DFT results

Formula, Symmetry, Case, Theory, Remark, Result, lab value
PtS (platinous sulfide), "P4₂/m, #84", "+1.5% (001) biaxial strain, out-of-plane dimension fixed", GFN1-xTB (tight binding), -, theoretical lowest direct bandgap 0.434 eV, "unstrained PtS (P42/mmc): optical gap 1.4 eV (at an unstated temperature, by diffuse reflectance)"
LaAgZnSb2, P3m1, -, SOGGA, -, lowest zone-centre optic mode frequency (negative when imaginary) 39.37 cm⁻¹, -
antifluorite dimagnesium silicide, -, -, DFT (r2SCAN), -, theoretical band gap 0.45 eV, band gap 0.77 eV (extrapolated to 0 K)
Sn₂BiSbS₅, "R3m, #160", -, r2SCAN+rVV10, -, average DOS within approximately ±0.2 eV of the Fermi level 0.085 states/eV per atom, -
ScSb₂O₄Cl, "P4/mmm, #123", -, mBJ, -, harmonic average of the effective mass of holes over crystal directions 0.816 mₑ, -
Al₂PSb, "R3m, #160", "uniaxially strained by +2.25% along [0001], zero transverse strain", optB88-vdW, -, total energy per atom referenced to zero strain 5.005 meV per atom; stress along the uniaxial loading direction (positive for tension) 2.808 GPa, -
SrIn4AgPd2, Immm, -, hybrid DFT (HSE06), -, ΔEf -0.56 eV/atom, -
BaLaPd₂P₂, "P3̄m1, #164", -, PET-MAD-S 1.6 (machine-learned potential), without LO-TO splitting, maximum zone-center phonon frequency (no LO-TO splitting) 225 cm⁻¹, -
TiNb₂Pt, "Ama2, #40", -, DFT (LDA), -, average DOS within approximately ±0.2 eV of the Fermi level 0.707 states/eV per atom, -
Ti2Mo, I4/mmm, -, DFT (r2SCAN), -, average DOS within approximately ±0.2 eV of the Fermi level 1.530 states/eV per atom; average Fermi velocity 2.743 10⁵ m/s, -
CaRu₂GeP, "Fmm2, #42", -, hybrid DFT (HSE06), -, theoretical band gap 0.00 eV, -
MgY₃N, "Pm3̄m, #221", -, HSEsol, -, average DOS within approximately ±0.2 eV of the Fermi level 0.947 states/eV per atom; polycrystalline shear modulus in the Voigt-Reuss-Hill approximation 51.12 GPa; Young's modulus E in the Hill approximation 125.9 GPa; C11 129.8 GPa; C12 52.20 GPa; C44 61.49 GPa, -
Heusler-type trimanganese silicide, -, -, PBEsol+DMFT, -, largest lasting magnetic moment of any d shell in the paramagnetic regime 2.223 μ_B; maximum equal-time d-shell moment 2.699 μ_B, -
half-Heusler MgCuSn, -, -, DFT (r2SCAN), -, electron-phonon coupling parameter 0.274; electronic mean free path ℓ at 300 K 19.24 nm, -
PbCdSSe, "C2/m, #12", -, rVV10, doubtful: it includes the strain energy of another functional's geometry, ΔEf -0.60 eV/atom, -
Na₂MoOBr₅, "I4mm, #107", -, DD-PBE0, not the ground state, theoretical band gap 4.05 eV, -
BaLaCu2As2, P-3m1, -, PET-OMat-S (machine-learned potential), -, incompressibility 63 GPa, -
CdSe (cadmium(II) selenide), "P4₂/mnm, #136", [110]–[001] shear strain: +3.6%, optB88-vdW, without LO-TO splitting, maximum zone-center phonon frequency (no LO-TO splitting) 188 cm⁻¹, -
CuAlSTe, "Cc, #9", +3% biaxial strain parallel to (001), CAM-B3LYP+SOC, -, theoretical band gap 5.02 eV, -
RbCu₃SSe, "P3m1, #156", -, DFT (PBEsol), -, lowest zone-centre optic mode frequency (negative when imaginary) 66.52 cm⁻¹; average high-frequency dielectric constant 5.910; directionally averaged long-wavelength refractive index 2.431, -
Zr₂AgGa, "P4/mmm, #123", -, hybrid DFT (HSE06), without LO-TO splitting, maximum zone-center phonon frequency (no LO-TO splitting) 214 cm⁻¹, -
AsFCl₂, "Cm, #8", at a pressure of 3 GPa, HSE06+D3(BJ), -, theoretical band gap 4.34 eV, -
HfNb₃CN₃, "P3m1, #156", -, SevenNet-l3i5 (machine-learned potential), -, polycrystalline shear modulus in the Voigt-Reuss-Hill approximation 131.1 GPa; Young's modulus E in the Hill approximation 343.4 GPa; C11 485.2 GPa; C12 217.7 GPa; C13 208.4 GPa; C33 464.8 GPa, -
ZrSc7Sn4, I-42m, -, DFT (PBEsol), -, average volume per atom 23.0 Å3/atom, -